Calculated properties

Task: estimate the r²SCAN result for Ru2TiAl (P4/mmm).
Answer: volume 13.8 Å³/atom

Task: estimate the r²SCAN+rVV10 result for Rb3Ce3TiS8 (rubidium cerium titanium sulfide) (R-3m, No. 166).
Answer: volume 29.4 Å³/atom

Q: What does r²SCAN+rVV10 give for AuAsO4 (Cc, No. 9)?
A: The volume is 14.7 Å³/atom.

Task: estimate the r²SCAN+rVV10 result for C12H8F2OS (P-1, No. 2).
Answer: volume 9.9 Å³/atom
When C12H8F2OS (P-1) is measured, the volume is 10.34 Å³/atom (150 K, diffraction).